Simulation summary

At the PET-OMAD-S (machine-learned potential) level, neutral V(Zn) in BaCaZn2Ge2 (#164) (24-atom supercell, elemental reference states) shows a formation enthalpy of 1.31 eV.
According to MACE-MPA-0 (machine-learned potential), a neutral Mn-on-Si antisite in WMn2Si (P4/mmm) (32-atom cell, from the pure elements) has a formation enthalpy of 0.87 eV.
According to r²SCAN, Mg2Ti4CN (11-20) (#164) (thickness t = 6.1 Å) has a γ_surf of 2.07 J/m2.
According to PBEsol, Nb2Mo3Si10 (010) (#69) (thickness t = 8.0 Å) has a γ_surf of 2.32 J/m2.
At the r²SCAN level, ScHf2Zn3 (#123) shows a cell parameter a of 3.287 Å, a unit-cell parameter c of 9.924 Å, a density of 9.261 g/cm3, an avg. NN distance r_NN of 2.851 Å and an average distance between Hf and its 8 nearest neighbours of 2.849 Å.
At the r²SCAN+SOC level, Sn(Mg) (next to 2 Ag, 1 Au, 5 La and 4 Mg) in Mg4La2AuAg (#38) (on 1 of 16 sublattice sites) shows an average DOS within approximately ±0.4 eV of the Fermi level of 0.598 states/eV per atom.
At the PET-OMat-S (machine-learned potential) level, S(As) in KLi2As (#166) (on 1 of 16 sublattice sites) shows a substitutional energy of -0.98 eV.
At the r²SCAN-L level, a neutral La vacancy (next to 8 La and 4 Mg) in MgLa2Y (P4mm) (32-atom cell, from the pure elements) (remark: doubtful: it includes the strain energy of another functional's geometry) shows a formation enthalpy of 1.51 eV.
At the r²SCAN+D3(BJ)-ATM level, Al(Ge) (site 4 of 5) in Ge5Si2C (#6) (5% Al substitution) shows an average DOS within approximately ±0.4 eV of the Fermi level of 0.134 states/eV per atom.
According to PBEsol, FeCo3Ni8 (10-10) (#162) (thickness t = 3.7 Å) has a WF of 4.63 eV.
At the r²SCAN+D3(BJ)-ATM level, neutral V(Cd) (site 5 of 8) in Cd8S3Se5 (#156) (supercell size: 48 atoms) (remark: doubtful: the moment doesn't fit the electron count, so bands are partly filled on this k-mesh) shows a total magnetic moment per cell of 1.554 μ_B and a maximum spin magnetic moment on a single atom of 0.258 μ_B.
According to HSE06, a (110)-oriented film of BaPdS2 (thickness ≈ 11 Å, Pb substituted for the outermost Ba) has an ionization potential of 5.49 eV.
According to r²SCAN+SOC, Al substituting for Si (site 1 of 4) in SnSi4Ge5 (R3m) (1 in 16) has an average DOS within approximately ±0.4 eV of the Fermi level of 0.085 states/eV per atom.
At the HSE06 level, RbCdIrCl6 (11-20) (#149) (thickness t = 6.5 Å) shows a γ_surf of 0.31 J/m2.
At the TM level, a neutral Nb-on-Ti antisite (site 4 of 5) in Ti5NbC2N4 (P3m1) (48-atom cell) (remark: doubtful: the cells may differ in a second way, such as a distortion that only some of them made, so their differences needn't come from the stated change) shows an average DOS within approximately ±0.4 eV of the Fermi level of 0.328 states/eV per atom.
According to HSEsol, Mn3Co4Ga (100) (#139) (thickness t = 7.9 Å) has a WF of 4.44 eV.
At the r²SCAN level, Y3CoAl3Sn2 (#189) shows a volume per atom of 21.3 Å³ per atom.
Measurements on YbAuIn2 (Cmcm) find a volume of 23.16 Å³/atom (diffraction). At the HSE06 level, YbAuIn2 (#63) shows a volume per atom of 23.9 Å³ per atom.
According to PET-OMat-S (machine-learned potential), Ir3Zn (#44) (remark: without LO-TO splitting) has a top zone-centre optical mode of 218 cm-1.
At the r²SCAN+rVV10 level, Sn(Ga) (site 2 of 2) in Ga3Al4BN8 (#8) (on 1 of 12 sublattice sites) shows a total magnetic moment per cell of 1 μ_B and a maximum spin magnetic moment on a single atom of 0.118 μ_B.
According to PBEsol, AlSiCN (11-20) (#156) (thickness t = 7.7 Å) has a calculated electronic band gap of 1.88 eV.
At the PBEsol level, O(Cl) (next to 2 Mn) in Fr2MnCl4 (#139) (on 1 of 16 sublattice sites) shows a substitutional energy of 0.14 eV.
At the PBEsol level, In2AlGaSe4 (#6) shows a volume per atom of 23.7 Å³ per atom.
According to r²SCAN+D3(BJ)-ATM, Ag5Al2 (10-11) (#166) (thickness t = 10.0 Å) (remark: doubtful: the cells may differ in a second way, such as a distortion that only some of them made, so their differences needn't come from the stated change) has a WF of 4.25 eV.
At the PBEsol level, Cu5In (10-10) (#189) (thickness t = 4.0 Å) shows a γ_surf of 1.72 J/m2.
According to r²SCAN, Sr2CaPt4Ga3 (#115) has a cell parameter a of 4.324 Å and a unit-cell parameter c of 11.25 Å.
According to r²SCAN, NbAs2 (110) (#12) (thickness t = 9.3 Å) has an avg. NN distance r_NN of 2.593 Å, a film thickness measured between the outermost atomic centers of 8.592 Å and a smallest interatomic separation of 2.420 Å.
At the HSE12 level, InGa4As4Sb (010) (#44) (thickness t = 8.3 Å) shows an E_vac − E_CBM of 3.61 eV.
According to vdW-DF-cx, Sb(Mo) (site 1 of 2) in Mo2VSnS8 (#156) (on 1 of 6 sublattice sites) (remark: doubtful: it includes the strain energy of another functional's geometry) has a substitutional energy of 4.40 eV.
According to PBEsol, the (11-20) surface of FeCo3Pd2 (P3m1) (6.5 Å film) has an average DOS within approximately ±0.2 eV of the Fermi level of 1.070 states/eV per atom, a spin polarisation of the electronic states near the Fermi level of -64.33 % and a maximum spin magnetic moment on a single atom of 2.991 μ_B.
At the PBEsol level, RbTlIn2Cl4 (#10) shows a compression modulus of 22 GPa.
At the PBEsol level, Li2TlAsSe3S (#8) shows a calculated electronic band gap of 0.79 eV.